Simulation summary

| Formula | Symmetry | Case | experiment | Theory | Remark | Result |
|---|---|---|---|---|---|---|
| Ba2MnO3 | P-3m1 | at 8 GPa | - | LDA+U | - | highest spin moment of any atom 4.686 μ_B |
| Mg$_{2}$In$_{2}$Se$_{3}$Te$_{2}$ | No. 164 | same cell size and shape as Mg$_{2}$In$_{2}$S$_{3}$Te$_{2}$ | - | HSE06+D3(BJ) | - | calculated lowest direct band-gap energy E$_{dir}$ 2.258 eV |
| CuV$_{3}$O$_{8}$ | No. 12 | -1% equibiaxial strain in (010) | - | r2SCAN+D3(BJ) | doubtful: the result may have an error that comes from the set-up or the analysis | magnetization M 0.17 μB/atom |
| Sr$_{2}$CdO$_{2}$I$_{2}$ | No. 12 | - | - | PBEsol | - | transverse sound velocity v$_{t}$ of the polycrystalline aggregate 1.729 km s⁻¹; Debye temperature from elastic wave velocities 196.2 K |
| RbPbBr3 | Pnma | - | a = 9.354, b = 4.591, c = 16.372 Å (on the paper's own axes) | r²SCAN | - | density 4.905 g/cm^3; mean nearest-neighbour distance 3.089 Å; a-axis lattice constant 9.539 Å; b-axis length 4.589 Å; c 16.47 Å; average distance from the Rb site to its 9 nearest neighbors 3.654 Å |
| Li$_{2}$Ba$_{7}$Cd$_{2}$P$_{12}$O$_{40}$ | No. 2 | - | - | r²SCAN | - | density 4.098 g/cm^3; mean nearest-neighbour distance 1.689 Å; a-axis lattice constant 7.546 Å; b-axis length 7.795 Å; c 15.73 Å; average distance from the Cd site to its 6 nearest neighbors 2.432 Å |
| CH$_{4}$N$_{2}$Te | No. 18 | - | - | PET-MAD-S 1.6+D3(BJ) (machine-learned potential) | - | atomic volume 14.3 Å3/atom |
| CrPt$_{2}$Cd | No. 123 | same cell size and shape as CrPt$_{2}$Ag | - | BEEF-vdW | - | DOS within ~0.4 eV of E$_{F}$ 0.723 states/eV per atom; highest spin moment of any atom 2.412 μ_B |
| ordered Hg$_{0.375}$Zn$_{0.625}$S$_{0.75}$Te$_{0.25}$ | No. 156 | under uniaxial strain of +1% in the [0001] direction, other dimensions fixed | - | PBEsol | - | calculated energy band gap 0.00 eV |
| Ca$_{3}$CoO | No. 221 | - | - | r2SCAN+rVV10 | doubtful | magnetization M 0.15 μB/atom |
| TaNb$_{2}$MoC$_{4}$ | No. 1 | Cm configuration | - | PET-MAD-S 1.6 (machine-learned potential) | - | atomic volume 11.1 Å3/atom |
| ordered MgSn$_{0.75}$Ge$_{0.25}$As$_{2}$ | No. 1 | -1% axial strain in the [001] direction | - | LDA | - | harmonic mean of the directional hole effective masses 0.165 m0 |
| BaCdAsF | No. 129 | under uniaxial strain of +1.5% in the [001] direction, other dimensions fixed | - | PBEsol | - | lowest zone-center optical phonon frequency (negative if imaginary) 55.70 cm^-1 |
| Sn2SeSO10 | C2 | at 3 GPa | - | HSE06 | - | longest center-to-vertex distance in the O coordination polyhedron 1.915 Å; ΔV/V -4.510 % |
| RuCo$_{4}$Al$_{5}$ | No. 65 | - | - | MACE-MPA-0 (machine-learned potential) | - | atomic volume 12.0 Å3/atom |
| ordered Al$_{2}$Sn$_{0.5}$Ge$_{0.5}$Te | No. 82 | -1.2% axial strain in the [110] direction | - | r²SCAN | - | atomic volume 28.3 Å3/atom |
| Mg3TeSe2 | Immm | - | - | MS0 | - | harmonic mean of the directional hole effective masses 0.470 m0; median photon energy hν for optical transitions 5.745 eV |
| MgGeZnSe$_{3}$ | No. 156 | at 1 gigapascals | - | HSE06 | - | calculated energy band gap 0.49 eV |
| LaPtAu2 | C2/c | +1.6% uniaxial strain along [100] | - | MACE-MPA-0 (machine-learned potential) | - | strain energy per atom 1.102 meV atom⁻¹; uniaxial normal stress (compression negative) 0.978 GPa |
| Cs$_{5}$AuO$_{2}$S | No. 123 | - | - | MACE-MPA-0 (machine-learned potential) | - | atomic volume 38.0 Å3/atom |
| MgBe3Se4 | P-43m | +1.5% biaxial strain in the (001) plane | - | rSCAN | - | conduction-band effective mass 0.42 m0 |
| C10H12N2 | P21/c | - | - | rVV10 | - | harmonic mean of the directional hole effective masses 2.315 m0 |
| Sr3Y4O9 | R3 | - | - | MACE-MPA-0 (machine-learned potential) | - | E$_{form}$ -3.35 eV atom⁻¹ |
| Pt$_{6}$CoSi$_{7}$ | No. 123 | - | - | LDA (VWN) | - | DOS within ~0.4 eV of E$_{F}$ 0.436 states/eV per atom |
| SnGeSi$_{7}$C$_{3}$ | No. 8 | -3% equibiaxial strain in (001) | - | MGGAC | - | calculated energy band gap 0.00 eV |
| Ga2Al4As5P | P3m1 | - | - | HSE06 | - | calculated energy band gap 1.92 eV |
| V$_{5}$Se$_{4}$ | No. 87 | +3% axial strain in the [100] direction | - | r²SCAN | - | DOS within ~0.2 eV of E$_{F}$ 0.695 states/eV per atom; strain energy per atom 5.297 meV atom⁻¹; uniaxial normal stress (compression negative) 3.623 GPa |
| LaFeIrGa$_{2}$ | No. 119 | - | - | r²SCAN | - | E$_{form}$ -0.55 eV atom⁻¹ |
| 1T-titanium disulfide | No. 164 | - | volume = 19.14 Å³/atom (diffraction) | r2SCAN+rVV10 | - | atomic volume 19.2 Å3/atom |
| BiAsSe$_{2}$Te | No. 166 | same cell size and shape as BiSbSe$_{2}$Te | - | HSE06+D3 | - | mean nearest-neighbour distance 2.822 Å; average distance from the As site to its 6 nearest neighbors 2.850 Å |
| ordered Ta$_{0.5}$Nb$_{0.5}$B$_{2}$ | No. 71 | - | - | N12 | - | DOS within ~0.4 eV of E$_{F}$ 0.325 states/eV per atom |
| In8Al | I4/mmm | - | - | HSE06 | doubtful | DOS within ~0.2 eV of E$_{F}$ 0.451 states/eV per atom |